Sr7Pt3 (P63mc, hexagonal)
functional: PBEsol
average volume per atom: 33.3 Å³ per atom
experiment: Sr7Pt3 (Pnma): volume 34.24 Å³/atom (diffraction)

KFe2TaSe4 (Cm, monoclinic)
functional: r2SCAN+rVV10
average volume per atom: 28.6 Å³ per atom

RaBa2Lu2UO9 (P-3m1, trigonal)
functional: r2SCAN
average volume per atom: 16.2 Å³ per atom

TaVFe6 (P4/mmm)
functional: r2SCAN
average volume per atom: 12.5 Å³ per atom

Fe2GaMoO6 (R3, rhombohedral)
functional: r2SCAN+U
average volume per atom: 10.5 Å³ per atom

Ca2BN5 (R-3m, rhombohedral)
functional: PBE
average volume per atom: 15.8 Å³ per atom

RbLiCrO4 (P31c, trigonal)
functional: r2SCAN
average volume per atom: 16.4 Å³ per atom
experiment: RbLiCrO4 (P63): volume 16.92 Å³/atom (diffraction)

KAu3Se2 (P-3m1, trigonal)
functional: r2SCAN+rVV10
average volume per atom: 26.9 Å³ per atom

HgZnS2 (R3m, rhombohedral)
functional: r2SCANh
average volume per atom: 22.5 Å³ per atom

IrTe2Br (Cmcm, orthorhombic)
functional: optB86b-vdW
average volume per atom: 27.8 Å³ per atom

GdBeGa (P-6m2, hexagonal)
functional: r2SCAN
average volume per atom: 18.8 Å³ per atom

NaB2CO5 (P1)
functional: r2SCAN
average volume per atom: 14.3 Å³ per atom

Lu5YCr2O12 (P1)
functional: PBEsol
average volume per atom: 12.6 Å³ per atom

KAl2I7 (I41, tetragonal), treated as non-magnetic
functional: PBE
average volume per atom: 87.5 Å³ per atom

Na5Mn6Sb4As2 (Cmm2)
functional: r2SCAN
average volume per atom: 24.3 Å³ per atom

CsInSe2 (Immm, orthorhombic)
functional: r2SCAN+rVV10
average volume per atom: 34.4 Å³ per atom

YbAs2O4Cl (P21/c, monoclinic)
functional: r2SCAN
average volume per atom: 14.6 Å³ per atom

MoSi2-type Hf2Cu
functional: r2SCAN
average volume per atom: 18.5 Å³ per atom
experiment: volume 18.64 Å³/atom (diffraction)

KCo4InAs4 (P4/mmm, tetragonal)
functional: r2SCAN
average volume per atom: 18.8 Å³ per atom

Ra2LaBiO6 (I4/m)
functional: HSE06
average volume per atom: 17.4 Å³ per atom

TlOF (Fddd, orthorhombic)
functional: r2SCAN
average volume per atom: 14.2 Å³ per atom

Ni4As3Se5 (R3, rhombohedral)
functional: r2SCAN
average volume per atom: 17.0 Å³ per atom

Rb2Pd3S4 (Fddd, orthorhombic)
functional: r2SCAN+rVV10
average volume per atom: 24.0 Å³ per atom

Nb2VPt (Ama2, orthorhombic)
functional: PBE
average volume per atom: 16.4 Å³ per atom

NaAgBr2 (P4/mmm, tetragonal)
functional: r2SCAN
average volume per atom: 25.0 Å³ per atom

LiMnP (P4/nmm, tetragonal)
functional: HSE06
average volume per atom: 17.0 Å³ per atom

KSrZr2F11 (Immm)
functional: r2SCAN
average volume per atom: 16.1 Å³ per atom

VF3 (P21/c, monoclinic)
functional: r2SCAN
average volume per atom: 12.4 Å³ per atom
experiment: VF3 (R-3c): volume 12.95 Å³/atom (diffraction)

HfCrB4 (Cmmm, orthorhombic)
functional: r2SCAN
average volume per atom: 8.9 Å³ per atom

Bi2Se3 (Pbcn, orthorhombic), treated as non-magnetic
functional: r2SCAN+rVV10
average volume per atom: 29.8 Å³ per atom
experiment: Bi2Se3 (R-3m): volume 28.38 Å³/atom (diffraction)

Pd2AgSn (Fm-3m)
functional: r2SCAN
average volume per atom: 16.7 Å³ per atom

Rb2TiI6 (P-3m1, trigonal)
functional: r2SCAN+rVV10
average volume per atom: 39.6 Å³ per atom